Computed values

Crystal, Space group, Case, Theory, Remark, Result, expt.
monoclinic InAlSi2S6, No. 8, -, rVV10, -, bulk modulus 34 GPa, -
trigonal Ga2Ag2LaSr, No. 164, -, DFT-r2SCAN, "doubtful: the k-mesh, or the interpolation on it, may be too coarse; without LO-TO splitting", top optical phonon 159 cm⁻¹, -
rhombohedral Zn4HgSe3Te2, No. 160, -, r2SCAN+rVV10, -, energy of formation -0.6 eV per atom, -
cubic GaCo2Zn, No. 225, -, DFT-r2SCAN, -, lattice constant a 5.672 Å; density 9.206 g/cm³; mean distance to the nearest neighbour 2.456 Å, -
orthorhombic Al4Cu3W, No. 65, -, DFT-r2SCAN, -, density of states within about 0.2 eV of the Fermi level 0.307 states/eV per atom, -
rhombohedral Al2In3P2As3, No. 160, -, GAM, -, volume 26 Å³ per atom, -
trigonal Mn6N, No. 162, -, DFT-HSE06, -, elastic constant C33 511.9 GPa; elastic constant C44 164.6 GPa; Poisson's ratio (Hill average) 0.317; longitudinal speed of sound in a polycrystal 7.921 km/s; transverse speed of sound in a polycrystal 4.098 km/s; elastic Debye temperature 645.0 K, -
W2Pt, I4/mcm, on the lattice of W2Co, DFT-HSE06, -, density of states within about 0.2 eV of the Fermi level 0.435 states/eV per atom, -
PbCd2Se2S, Cm, -, MS1, doubtful, mean electron mass 0.45 electron masses, -
alpha′-Ag3In, Pm-3m, -, BEEF-vdW, -, volume 20 Å³ per atom, volume 17.79 Å³/atom (diffraction)
orthorhombic ZnBaTe2O7, No. 40, "biaxial ε_∥ = -3%, (001) plane", MACE-MPA-0 (machine-learned potential), -, volume 14 Å³ per atom, "unstrained ZnBaTe2O7 (Ama2): volume 14.12 Å³/atom (296 K, diffraction)"
tetragonal PdRh2Hf, No. 123, -, DFT-r2SCAN, -, "resistivity times mean free path, ρλ (in the basal plane) 7.968 10⁻¹⁶ Ω m²; resistivity times mean free path, ρλ (along c) 9.233 10⁻¹⁶ Ω m²", -
tetragonal CdMg4O5, No. 87, -, WC, -, calculated smallest direct gap 3.148 eV, -
monoclinic In6N3S2O, No. 12, -, SevenNet-l3i5 (machine-learned potential), -, lowest optical phonon at the zone centre (negative if imaginary) -237.2 cm⁻¹, -
rhombohedral Cd3MgS4, No. 160, "biaxial ε_∥ = -4.5%, (10-10) plane", DFT-r2SCAN, -, volume 24 Å³ per atom, -
hexagonal AuBaO2, No. 194, -, DFT-r2SCAN, -, volume 23 Å³ per atom, -
H8PNF2, F-43m, -, AFQMC, -, cohesive energy 3.091 eV/atom, -
tetragonal CuTiHf, No. 107, -, DFT-PBEsol, -, calculated band gap 0.0 eV, -
monoclinic AlCsS2, No. 15, -, DFT-PBEsol, without LO-TO splitting, top optical phonon 518 cm⁻¹, -
tetragonal Al4Nb2La, No. 139, -, DFT-HSE06, without LO-TO splitting, top optical phonon 343 cm⁻¹, -
monoclinic Ba4SbICl4, No. 8, "uniaxial ε_[010] = +1.5%, ε_⊥ = 0", DFT-PBEsol, -, static permittivity 10, -
rhombohedral Zn5Cd2Se7, No. 160, -, DFT-r2SCAN, -, density 5.370 g/cm³; mean distance to the nearest neighbour 2.477 Å; lattice constant a 4.084 Å; lattice constant c 70.94 Å; mean distance from the Se site to its 4 nearest neighbours 2.515 Å, -
tetragonal NbInNa2O4, No. 121, -, GAM, doubtful: it relaxed to a cell whose proportions differ from the given one's by over 8%, energy of formation -1.8 eV per atom, -
tetragonal GaAgW, No. 129, -, DFT-HSE06, -, energy of formation 0.1 eV per atom, -
Li2YScSeS3, Pm, -, DFT-r2SCAN, -, static permittivity 20, -
PtS2, Fd-3m, -, PET-OMAD-S (machine-learned potential), -, volume 21 Å³ per atom, PtS2 (P-3m1): volume 18.26 Å³/atom (diffraction)
Sn7C, P-43m, +1.5% shear strain between [001] and [110], DFT-PBEsol, -, density of states within about 0.2 eV of the Fermi level 0.368 states/eV per atom; energy relative to the unstrained cell 0.392 meV/atom; shear stress 0.300 GPa, -
tetragonal InRuSc2, No. 123, pressure: 1.5 GPa, PET-OMAD-S (machine-learned potential), -, lowest optical phonon at the zone centre (negative if imaginary) 115.8 cm⁻¹, -
RbCl, R3m, -, DFT-r2SCAN, -, bulk modulus 17 GPa, RbCl (Fm-3m): bulk modulus 18.7 GPa (4.2 K)
YAuP, P-6m2, -, DFT-PBEsol, -, elastic constant C13 64.91 GPa; elastic constant C33 142.9 GPa; elastic constant C44 60.42 GPa; Drude plasma energy (mean over directions) 4.275 eV; Drude plasma energy (in the basal plane) 4.140 eV; Drude plasma energy (along c) 4.534 eV, -
cubic AgBa4, No. 221, -, WC, -, density of states within about 0.2 eV of the Fermi level 1.114 states/eV per atom, -
monoclinic KCsH2S2, No. 6, "biaxially strained by +2% in the (100) plane, cell otherwise fixed", HISS, -, calculated band gap 4.5 eV, -